{"compound": "Ti2MoSi6", "space_group": "C222", "system": "(001) surface, 19.4 Å film", "method": "DFT-LDA", "E_vac − E_F [eV]": 3.95}
{"compound": "ordered NbAs0.5P0.5", "space_group": "Imm2, no. 44", "system": "(010) slab, 6.8 Å film", "method": "DFT (PBEsol)", "E_vac − E_F [eV]": 4.67}
{"compound": "MoP4", "space_group": "C2/c", "system": "(001) surface, 8.2 Å film", "method": "DFT-LDA", "E_vac − E_F [eV]": 5.24}
{"compound": "cobalt", "system": "(0001) film, about 12 Å thick", "method": "PW91", "E_vac − E_F [eV]": 5.05}
{"compound": "PbFeRu2", "space_group": "Fm-3m, no. 225", "system": "(110) slab, 8.8 Å film", "method": "DFT (PBEsol)", "E_vac − E_F [eV]": 4.49}
{"compound": "rock-salt GeC", "space_group": "Fm-3m", "system": "(001) surface, 8.7 Å film", "method": "DFT (PBEsol)", "E_vac − E_F [eV]": 4.51}
{"compound": "L10 FePd", "space_group": "P4/mmm", "system": "(110) surface, 7.6 Å film", "method": "DFT (PBEsol)", "E_vac − E_F [eV]": 4.66}
{"compound": "Fe2Ni3", "space_group": "C2/m", "system": "(100) surface, 7.1 Å film", "method": "DFT-LDA", "E_vac − E_F [eV]": 4.70}
{"compound": "NiPtGe2", "space_group": "Pmc21, no. 26", "system": "(010) slab, 17.9 Å film", "method": "PW91", "E_vac − E_F [eV]": 4.54}
{"compound": "PtPdSTe", "space_group": "R3m, no. 160", "system": "sheet, 2 layers", "method": "DFT-LDA", "remark": "doubtful", "E_vac − E_F [eV]": 5.89}
{"compound": "B1 hafnium monocarbide", "system": "(110) slab, 9.7 Å film", "method": "DFT (PBE)", "E_vac − E_F [eV]": 3.48, "experimental value": "HfC (Fm-3m): work function 4.63 eV"}
{"compound": "CoAl", "space_group": "R-3m", "system": "(10-10) surface, 6.2 Å film", "method": "DFT (PBE)", "E_vac − E_F [eV]": 4.28}
{"compound": "ordered Hf0.5Zr0.5N", "space_group": "P-6m2, no. 187", "system": "(11-20) slab, 9.5 Å film", "method": "DFT (PBE)", "E_vac − E_F [eV]": 3.83}
{"compound": "VSr2O4", "system": "(001) film, about 13 Å thick", "method": "DFT (PBEsol)", "E_vac − E_F [eV]": 1.85}
{"compound": "AlB2-type hafnium diboride", "space_group": "P6/mmm, no. 191", "system": "(11-20) slab, 6.3 Å film", "method": "DFT (PBEsol)", "E_vac − E_F [eV]": 4.29, "experimental value": "HfB2 (P6/mmm): work function 3.85 eV"}
{"compound": "Zr3Ta2C5", "space_group": "R-3m", "system": "(100) surface, 11.2 Å film", "method": "r2SCAN meta-GGA", "E_vac − E_F [eV]": 4.67}